Simulation summary

tetragonal ordered Sn₀.₅Si₀.₅C in P4̄m2, No. 115 by PBE+D3 (remark: doubtful) → V/N 13 Å^3/atom
trigonal CuFeSe₂ (copper iron diselenide) in P3m1, No. 156, -0.75% biaxial strain in the (0001) plane by DFT-PBE → V/N 21 Å^3/atom; vs lab value: unstrained CuFeSe2 (P-42c): volume 21.12 Å³/atom (diffraction)